We ran HSE on Zn₆SeSTe₄ (I222, no. 23) and found that its calculated band gap is 1.2 eV. We ran r²SCAN on AlTaO4 (P2/c) and found that its V/N is 10 Å3/atom. Experimentally, AlTaO4 (C2/m) has a volume of 11.73 Å³/atom (diffraction). When AlB2-type HfB₂ (P6/mmm, no. 191) (uniaxial strain ε = +1.5% along [112̄0]) is calculated with r²SCAN (remark: without LO-TO splitting), the top zone-centre optical mode is 808 cm-1. When PtPd₃Ge₂Si₂ (Amm2, no. 38) (fixed PtNi₃Ge₂Si₂ cell) is calculated with LAK, the average DOS within approximately ±0.2 eV of the Fermi level is 0.186 states/eV per atom. We ran TM on ZnCdHgO₃ (P1, no. 1) (remark: doubtful: it includes the strain energy of another functional's geometry) and found that its heat of formation is -0.9 eV atom⁻¹. We ran HISS on VNb2 (I4/mmm) (on the lattice of VW2) and found that its average DOS within approximately ±0.2 eV of the Fermi level is 1.122 states/eV per atom and its mean Fermi velocity ⟨v_F⟩ is 5.161 10⁵ m/s. We ran TM on GeSnS₃Te (P3m1, no. 156) (-1.5% (0001) biaxial strain, out-of-plane dimension fixed) and found that its average DOS within approximately ±0.2 eV of the Fermi level is 0.321 states/eV per atom. We ran r²SCAN+rVV10 on TaCr₂S₆ (C2/m, no. 12) and found that its V/N is 19 Å3/atom. When MgGeSe₂ (P3̄m1, no. 164) is calculated with r²SCAN, the heat of formation is -0.7 eV atom⁻¹. When TiHf₂B₆ (P6/mmm, no. 191) is calculated with r²SCAN, the heat of formation is -1.1 eV atom⁻¹. We ran r²SCAN on MgRh₂O₆ (P3̄1m, no. 162) and found that its bulk modulus K is 134 GPa. We ran GGA-PBEsol on Ta₂VCN₂ (Cm, no. 8) (fixed Ta₂NbCN₂ cell) and found that its electron-phonon coupling parameter is 0.383 and its mean free path of electrons at 300 K is 3.588 nm. When AgGa₃As₂Se₂ (P4̄m2, no. 115) is calculated with CAM-B3LYP, the calculated band gap is 3.3 eV. When HfTiNi₂Ge₄ (P4mm, no. 99) is calculated with r²SCAN+rVV10 (remark: doubtful: the cells may be in different spin or electronic states, so their differences needn't come from the stated change), the average DOS within approximately ±0.2 eV of the Fermi level is 0.659 states/eV per atom. When VWCN (Pmn2₁, no. 31) is calculated with GGA-PBEsol, the wavenumber of the lowest-lying optical phonon at the Brillouin zone centre (negative if imaginary) is 174.8 cm-1. When Ba₅P₄ (Cmce, no. 64) is calculated with vdW-DF2, the V/N is 35 Å3/atom. As measured, Ba5P4 (Pnma) has a volume of 32.10 Å³/atom (diffraction).